Simulation summary

Ta2Fe3Ni (R-3m), spins 120° order by SOGGA → calculated band-gap energy 0.0 eV
NiK$_{2}$H$_{4}$ (I4/mmm), constrained to the Rb$_{2}$NiH$_{4}$ lattice by r2SCAN → calculated band-gap energy 1.5 eV
La3AsS3 (P21/m) by SCAN0 → calculated band-gap energy 1.7 eV
FePtSi (P63/mmc), on the lattice of FeNiSi by PBEsol+SOC → calculated band-gap energy 0.0 eV
langasite-type SnGa$_{5}$La$_{3}$O$_{14}$ by r2SCAN+rVV10 → calculated band-gap energy 4.0 eV [measured: band gap 4.6 eV (UV-vis absorption edge)]
Zr$_{3}$B$_{4}$ (Immm) by optB88-vdW → calculated band-gap energy 0.0 eV
Pt$_{3}$PdSi$_{4}$ (P$\bar{1}$), uniaxially strained by -4.5% along [100], zero transverse strain by PBEsol → calculated band-gap energy 0.0 eV
CaMoF6 (Fm-3m) by SCAN → calculated band-gap energy 0.0 eV
In$_{4}$AuCuSr$_{2}$ (Amm2) by HISS → calculated band-gap energy 0.0 eV
Ag1 Cr1 Nb2 (No. 123) by r2SCAN → calculated band-gap energy 0.0 eV
AgCdY$_{10}$ (I4/mmm) by HSE06 → calculated band-gap energy 0.0 eV
CuNi$_{4}$Pt$_{3}$ (I4/mmm), at p = 10 GPa by HISS → calculated band-gap energy 0.0 eV
Ca2CuInO3S (P4/nmm) by M06-SX → calculated band-gap energy 2.3 eV
Cu$_{3}$Co$_{2}$Mo$_{3}$ (R32) by HSE06 → calculated band-gap energy 0.0 eV
Pt$_{2}$MnTi (P4/mmm), constrained to the ZrMnPt$_{2}$ lattice by PBEsol+SOC (remark: doubtful) → calculated band-gap energy 0.0 eV
Fe2PtPdNi4 (P4/mmm) by HISS → calculated band-gap energy 0.0 eV
HfO2 (I41/amd), on the lattice of AmO2 by HSE06 → calculated band-gap energy 5.4 eV [measured: unstrained HfO2 (P21/c): band gap 5.9 eV]
La2Sn2O7 (Fd-3m), -3% uniaxial strain along [110] by HSEsol → calculated band-gap energy 4.4 eV [measured: unstrained La2Sn2O7 (pyrochlore, Fd-3m): band gap 4.5 eV]
Mg2NF (I41/amd) by r2SCAN+D3(BJ) → calculated band-gap energy 3.0 eV
Cu$_{2}$Ti (Cmcm), uniaxially strained by +1.5% along [001], zero transverse strain by HSE06 → calculated band-gap energy 0.0 eV
InAlPAs (Cm) by M06 → calculated band-gap energy 2.3 eV
Cs2Hg2Te3 (C2/m) by WC → calculated band-gap energy 0.3 eV
Pt$_{6}$CrV (P4/mmm), +1.5% isotropic strain within the (001) plane by BEEF-vdW → calculated band-gap energy 0.0 eV
CoNbW$_{6}$Ta$_{2}$ (Amm2) by HSEsol → calculated band-gap energy 0.0 eV
MoNb$_{3}$Hf$_{2}$N$_{6}$ (Amm2), -3% isotropic strain within the (001) plane by r2SCAN+SOC → calculated band-gap energy 0.0 eV
InKCs$_{2}$F$_{4}$ (Cm) by HSE06 → calculated band-gap energy 3.9 eV
PbPd$_{7}$Sb$_{2}$ (Fmmm), constrained to the Pd$_{7}$PbAs$_{2}$ lattice by PBEsol → calculated band-gap energy 0.0 eV
SnIn$_{2}$Pd$_{6}$Sb (P$\bar{6}$m2) by GAM → calculated band-gap energy 0.0 eV
MoTaY$_{2}$CSi$_{2}$ (Cm) by PBEsol → calculated band-gap energy 0.0 eV
Mo$_{7}$Nb (P4/mmm), at p = 20 GPa by WC → calculated band-gap energy 0.0 eV
sodium hexafluorotantalate (NaTaF$_{6}$) (Fm$\bar{3}$m), +3% isotropic strain within the (111) plane by PBEsol → calculated band-gap energy 6.5 eV
Na3AlF6 (I4/mmm), at 5 GPa by PBEsol → calculated band-gap energy 5.5 eV